Computed values

AM05 run on B2 RuV (Pm-3m) finished: mean atomic volume = 13.0 Å³ per atom; vs observed: volume 13.50 Å³/atom (diffraction)
DFT (PBEsol) run on Cd2CoSn (P63/mmc) finished: mean atomic volume = 18.3 Å³ per atom
PET-OMat-S (machine-learned potential) run on FePdMn2N (P4/mmm) finished: mean atomic volume = 12.0 Å³ per atom
PET-OMat-S (machine-learned potential) run on Al3As3In2Sb2 (Imm2), (001) in-plane biaxial strain of +1.5% finished: mean atomic volume = 28.8 Å³ per atom
PET-MAD-S 1.6 (machine-learned potential) run on ordered Zr0.375Hf0.625Si (Pm) finished: mean atomic volume = 17.2 Å³ per atom
EAM (force field) run on Fe6Ni7Pt (P4/mmm), P = 1.5 GPa finished: mean atomic volume = 11.3 Å³ per atom
hybrid DFT (HSE06) run on Rb2AgCuTe2 (P-6m2) finished: mean atomic volume = 33.4 Å³ per atom
DFT (r2SCAN) run on Ni5Ru4 (I4/mmm) finished: mean atomic volume = 11.9 Å³ per atom
HSE06+D3 run on C28H24N2O4S4 (P-1) finished: mean atomic volume = 10.4 Å³ per atom; vs observed: volume 10.78 Å³/atom (296 K, diffraction)
hybrid DFT (HSE06) run on Ag2Cl6NaSc (R3), P = 3 GPa finished: mean atomic volume = 22.6 Å³ per atom
PET-OMat-S (machine-learned potential) run on Au2MnPt (P4/mmm) (remark: not the ground state) finished: mean atomic volume = 16.5 Å³ per atom
rev-vdW-DF2 run on As2S7 (P-1) finished: mean atomic volume = 23.6 Å³ per atom
MACE-MPA-0 (machine-learned potential) run on ordered Mg0.4Zn0.6O (Imm2), (001) in-plane biaxial strain of -1.5% finished: mean atomic volume = 12.2 Å³ per atom
rev-vdW-DF2 run on silicon monoselenide (SiSe) (Imma) finished: mean atomic volume = 26.4 Å³ per atom
DFT (r2SCAN) run on CCdCr2 (Cm), 120° spiral magnetic order (remark: doubtful) finished: mean atomic volume = 13.0 Å³ per atom
hybrid DFT (HSE06) run on tetragonal perovskite strontium hafnium oxide finished: mean atomic volume = 13.6 Å³ per atom
MACE-MPA-0 (machine-learned potential) run on LaCrN2 (P3121) finished: mean atomic volume = 14.4 Å³ per atom
DFT (r2SCAN) run on CrFrSe2 (R-3m) finished: mean atomic volume = 27.3 Å³ per atom
hybrid DFT (HSE06) run on Cu3O5Sr2 (Cmmm), uniaxially strained by +1.6% along [100] finished: mean atomic volume = 13.3 Å³ per atom
OFR2 run on ZnSe (P63/mmc) finished: mean atomic volume = 18.6 Å³ per atom; vs observed: ZnSe (F-43m): volume 22.76 Å³/atom (diffraction)
DFT (PBEsol) run on BaBiLaO6Sr (Cm) finished: mean atomic volume = 16.3 Å³ per atom
hybrid DFT (HSE06) run on Fe3Ni7PdPt (Pmmm) finished: mean atomic volume = 12.1 Å³ per atom
PET-OMat-S (machine-learned potential) run on Ta7W5 (Cmmm) finished: mean atomic volume = 17.3 Å³ per atom
SevenNet-l3i5 (machine-learned potential) run on AsGa4P2Sb (P3m1), (0001) in-plane biaxial strain of +1.5% finished: mean atomic volume = 24.0 Å³ per atom
SevenNet-l3i5 (machine-learned potential) run on V2MoCrN4 (P-6m2) finished: mean atomic volume = 9.1 Å³ per atom
HSE12s+SOC run on BaLuO8P2 (P-3m1) finished: mean atomic volume = 15.7 Å³ per atom
hybrid DFT (HSE06) run on CuIn3Nd (I4mm) finished: mean atomic volume = 23.4 Å³ per atom
LDA+SOC run on AlNi4U (F-43m), (001) in-plane biaxial strain of +1% finished: mean atomic volume = 12.8 Å³ per atom
MACE-MPA-0 (machine-learned potential) run on C4Co4PbSr (I422) finished: mean atomic volume = 15.8 Å³ per atom
DFT (PBEsol) run on BIn3Sb4 (P4/mmm) finished: mean atomic volume = 25.5 Å³ per atom
rVV10 run on C24H20ClNO2Te2 (P-1) finished: mean atomic volume = 11.0 Å³ per atom
DFT (r2SCAN) run on BeCd2HgMg2Se6 (Pm) finished: mean atomic volume = 25.9 Å³ per atom